[WC+SOC] TiPd₂ (I4/mmm, #139), +2% axial strain in the [100] direction: average DOS within approximately ±0.2 eV of the Fermi level = 0.635 states/eV per atom, Fermi-surface average of vF = 3.348 10⁵ m/s
[PET-OMAD-S (machine-learned potential)] Sr2Nb2O7 (C2/m) (remark: without LO-TO splitting): maximum zone-center phonon frequency (no LO-TO splitting) = 842 1/cm [experimental value: Sr2Nb2O7 (Cmc21): highest zone-centre phonon 864.9 cm⁻¹ (300 K, Raman scattering)]
[sX-LDA] xenon (P6₃/mmc, #194), pressure: 4.5 GPa: calculated lowest direct bandgap = 7.314 eV [experimental value: Xe (Fm-3m) at ambient pressure: band gap 9.29 eV]
[DFT (r2SCAN)] Ge₂N₂O (Cmc2₁, #36), -1% axial strain in the [010] direction: a-axis length = 9.350 Å, b = 5.717 Å, c-axis length = 5.125 Å, ρ = 4.589 g/cm3, mean NN distance = 1.784 Å, shortest N–neighbor distance in the first coordination shell = 1.822 Å [experimental value: Ge2N2O (Cmc21): a = 9.312, b = 5.755, c = 5.105 Å (time-of-flight neutron diffraction, on the paper's own axes)]
[HSEsol] HfTa₃CN₃ (Pm3̄m, #221): average DOS within approximately ±0.2 eV of the Fermi level = 0.320 states/eV per atom
[HLE17] Hf₂N₂S (Immm, #71), -1.2% axial strain in the [010] direction: calculated energy gap = 2.40 eV
[hybrid DFT (HSE06)] CuHf₂Bi₃ (P4̄m2, #115): C33 = 152.4 GPa, C44 = 36.37 GPa, polycrystalline Poisson's ratio ν (Hill average) = 0.299, vL (polycrystal) = 3.401 km/s, transverse sound velocity vt of the polycrystalline aggregate = 1.821 km/s, Debye temperature derived from elastic moduli = 211.4 K
[DD-PBE0] Cs₄H₄TeS₃ (Cm, #8), with the lattice vectors of Rb₄H₄TeS₃: calculated energy gap = 2.91 eV
[r²SCAN+D3(BJ)-ATM] MgCdSi2P4 (I-4): formation enthalpy = -0.41 eV atom⁻¹
[hybrid DFT (HSE06)] Mg₅ZnTe₆ (P3̄1m, #162), -2% axial strain in the [0001] direction: calculated lowest direct bandgap = 0.378 eV, E_strain = 2.810 meV per atom, uniaxial stress σ (positive in tension) = -1.744 GPa
[MEAM (force field)] Ti3Pd5 (P4/mmm), -1.6% biaxial strain in the (110) plane: E_strain = 8.253 meV per atom, direction-averaged in-plane stress σip (positive for tension) = -5.630 GPa
[r²SCAN+rVV10] Mo₂Sn₂PtS₁₀ (P3̄m1, #164): net spin moment = 0.02 Bohr magnetons per atom
[MS1] YHfIr₂ (P4/mmm, #123): formation enthalpy = -0.86 eV atom⁻¹
[DFT (PBEsol)] TiTa₃Nb₄ (P4/mmm, #123): average DOS within approximately ±0.2 eV of the Fermi level = 1.619 states/eV per atom, Hill shear modulus = 42.04 GPa, aggregate Young's modulus Y (VRH) = 117.0 GPa, C11 = 230.7 GPa, C12 = 160.7 GPa, C13 = 150.0 GPa
[DFT (PBEsol)] calcium scandate (Cmcm, #63): me* = 0.85 m_e
[hybrid DFT (HSE06)] PdP2O6 (Pmna), +3% uniaxial strain along [100]: maximum distance from O to its first-shell neighbors = 1.592 Å, average transverse strain = -1.600 %